Simulation summary

CuAlF5 (Immm) by HSE => mean atomic volume 11.5 Å³ per atom
Mo3Cu2 (I4/mmm) by HSE => mean atomic volume 14.1 Å³ per atom
La2O2ClI (P4mm) by MACE-MPA-0 (machine-learned potential) => mean atomic volume 22.9 Å³ per atom
Na2SrPbI6 (R3) by LDA => mean atomic volume 38.3 Å³ per atom
L12 Pt3Sn (Pm-3m), -0.5% (111) biaxial strain by vdW-DF-C09 => mean atomic volume 16.2 Å³ per atom [expt.: unstrained Pt3Sn (Pm-3m): volume = 16.00 Å³/atom (diffraction)]
Pb4S3Se (P4/mmm) by r²SCAN => mean atomic volume 27.4 Å³ per atom
CaSc2Pd3 (P4/mmm) by HSE => mean atomic volume 19.5 Å³ per atom
LuInP2O8 (I-4m2) by PET-OMAD-S (machine-learned potential) => mean atomic volume 11.3 Å³ per atom
CdHg2SnTe4 (I-4) by SG4 => mean atomic volume 37.0 Å³ per atom
MgCd2Zn4O7 (Cm) by HSE => mean atomic volume 10.7 Å³ per atom
AlGaAsSb (R3m) by r²SCAN+rVV10 => mean atomic volume 25.9 Å³ per atom
Cu2CdPbS2Se2 (Fmm2) by GGA-PBEsol => mean atomic volume 23.1 Å³ per atom
LiZrSe2 (P-3m1) by LDA => mean atomic volume 18.8 Å³ per atom
Mg2PtPd (P4/mmm) by PET-OMat-S (machine-learned potential) => mean atomic volume 16.0 Å³ per atom
Rb2CaCl2I2 (I4/mmm), at p = 1.5 GPa by LDA => mean atomic volume 32.9 Å³ per atom
Si (Ia-3), -1% biaxial strain in the (001) plane by GGA-PBEsol => mean atomic volume 17.7 Å³ per atom [expt.: unstrained Si (Ia-3): volume = 18.26 Å³/atom (diffraction)]
Cd4SSe2Te (R3m), +2% biaxial strain in the (10-10) plane by BEEF-vdW => mean atomic volume 31.7 Å³ per atom
MnPt5 (Cmmm), +2% (010) biaxial strain by HSE => mean atomic volume 15.3 Å³ per atom
K2NaIrH6 (Fm-3m) by r²SCAN => mean atomic volume 12.9 Å³ per atom
ScAgZnSn (Pmmm) by LAK => mean atomic volume 20.4 Å³ per atom
OsPdP (F-43m) by r²SCAN => mean atomic volume 14.4 Å³ per atom
ZnPbSb2 (I-42d) by SevenNet-l3i5 (machine-learned potential) => mean atomic volume 34.3 Å³ per atom
Sr3SiO (Imma) by GGA-PBEsol => mean atomic volume 24.8 Å³ per atom [expt.: Sr3SiO (Pnma): volume = 25.54 Å³/atom (diffraction)]
VPt5 (P4/mmm) by r²SCAN => mean atomic volume 14.9 Å³ per atom
Pt2Ge2TeS (P21) by PBE0-1/3+SOC => mean atomic volume 18.6 Å³ per atom
InGa3P4 (Pmm2) by GGA-PBEsol => mean atomic volume 21.3 Å³ per atom
NbVN2 (P3m1) by GGA-PBEsol => mean atomic volume 11.6 Å³ per atom
AlB2-type zirconium diboride (P6/mmm) by r²SCAN+rVV10 => mean atomic volume 10.3 Å³ per atom [expt.: volume = 10.18 Å³/atom (diffraction)]
RbPSSe2 (Immm) by HSE => mean atomic volume 32.6 Å³ per atom
SrCu3Ag2 (P6/mmm) by OFR2 => mean atomic volume 17.7 Å³ per atom
ScBiSe2Cl2 (Cm) by rVV10 => mean atomic volume 28.2 Å³ per atom
ZnSnF6 (zinc hexafluorostannate) (R-3), -3% (0001) biaxial strain by GGA-PBEsol => mean atomic volume 13.1 Å³ per atom [expt.: unstrained ZnSnF6 (R-3): volume = 13.55 Å³/atom (diffraction)]